With r2SCAN, we obtain for wurtzite CdO (10-10) (9.4 Å film) an ionization potential of 5.7 eV.
With SCAN, we obtain for a freestanding sheet of hafnium titanium sulfide HfTiS4 in P2/m, #10 (1 layer) an ionization potential of 6.3 eV.
Calculations on Al2InP2As (100) in Imm2, #44 (6.0 Å film) with PBE+D3(BJ) yield an ionization potential of 5.4 eV.
With PBE+D3(BJ), we obtain for a freestanding sheet of BiSbI6 in R3, #146 (2 layers) an ionization potential of 6.1 eV.
Calculations on Cd2PI (11-20) in P3m1, #156 (8.7 Å film) with revTPSS yield an ionization potential of 5.2 eV.
Calculations on the (110) surface of C in Fd-3m (3.8 Å film, hydrogen-capped) with HSE06@PBE yield an ionization potential of 4.5 eV.
Calculations on the (010) surface of InGaAlAs3 in Cm (4.2 Å film) with PBE yield an ionization potential of 5.3 eV.
Calculations on the (010) surface of In2GaAlAs3P in Cm (8.2 Å film) with PBE0@PBE yield an ionization potential of 5.9 eV.
Calculations on BAlN2 (010) in Pmn21, #31 (10.1 Å film) with LDA yield an ionization potential of 4.8 eV.
Calculations on B3Al2As5 (100) in C2, #5 (8.2 Å film) with PBE yield an ionization potential of 4.6 eV.
With PBE, we obtain for the (10-10) facet of magnesium telluride MgTe in P6422, #181 (10.3 Å film) an ionization potential of 5.6 eV.
With PBEsol, we obtain for Sn2CGe (11-20) in P3m1, #156 (3.9 Å film) an ionization potential of 4.1 eV.
Calculations on a slab cut parallel to the (110) plane of zinc selenide ZnSe (about 10 Å thick, with S for the outermost Se) with PBEsol yield an ionization potential of 5.7 eV.
With HSE06, we obtain for a sheet of Al2TeSe (remark: doubtful) an ionization potential of 5.8 eV.
With PBE, we obtain for SnOS (001) in P213, #198 (5.7 Å film) an ionization potential of 6.0 eV.
Calculations on a slab cut parallel to the (110) plane of BSb (about 8 Å thick, with P for the outermost Sb) with HSE06 yield an ionization potential of 5.2 eV.
Calculations on CuPt-ordered AlGaAs2 (11-20) (4.0 Å film) with PBEsol yield an ionization potential of 5.5 eV.
Calculations on Ga5P2As3 (100) in Imm2, #44 (5.9 Å film) with r2SCAN yield an ionization potential of 5.4 eV.
Calculations on Al2PAs (11-20) in R3m, #160 (9.9 Å film) with HSE06 yield an ionization potential of 6.0 eV.
Calculations on VLi2O2F (110) in C2/m, #12 (7.9 Å film) with PBEsol yield an ionization potential of 3.1 eV.
Calculations on the (0001) surface of hexagonal La2O3 in P-3m1 (12.1 Å film) with HSE06@PBE yield an ionization potential of 6.6 eV.
With r2SCAN, we obtain for α-cristobalite SiO2 (001) in P41212, #92 (5.3 Å film) an ionization potential of 8.3 eV. When SiO2 (amorphous) is measured, the ionisation energy is 9.4 eV.
Calculations on the (10-10) surface of wurtzite CdSe in P63mc (7.5 Å film) with HSE06@PBE yield an ionization potential of 6.2 eV. When CdSe (wurtzite, P63mc) is measured, the ionisation energy is 6.62 eV (photothreshold).
With LDA, we obtain for B3 AlSb (110) (17.6 Å film) an ionization potential of 5.0 eV. In experiments on the (110) surface of AlSb (F-43m), the ionisation energy is 5.22 eV ((110) face).
With PBE, we obtain for the (11-20) facet of K2CdZnBi2 intermetallic in P-6m2, #187 (7.2 Å film) an ionization potential of 3.7 eV.
With PBEsol+D3(BJ), we obtain for the (100) facet of gallium aluminum arsenide Ga2AlAs3 in Imm2, #44 (10.2 Å film) an ionization potential of 5.0 eV.
With rev-vdW-DF2, we obtain for a sheet of WMoSe4 in Pmmn (1 layer) an ionization potential of 5.4 eV.
With PBEsol+D3, we obtain for the (11-20) surface of Ga2NAs in R3m (5.4 Å film) an ionization potential of 4.9 eV.
Calculations on Ti2N2O (010) in Cc, #9 (5.2 Å film) with PBE yield an ionization potential of 5.8 eV.
Calculations on the (100) facet of lanthanum gallium aluminum oxide La2GaAlO6 in I4/m, #87 (10.8 Å film) with revPBE+D3(BJ) yield an ionization potential of 6.1 eV.
With PBEsol, we obtain for Na4SSe (101) in P4/mmm, #123 (15.3 Å film) an ionization potential of 4.0 eV.
With RPBE+D3, we obtain for GaInNSb (11-20) in P3m1, #156 (5.8 Å film) an ionization potential of 4.4 eV.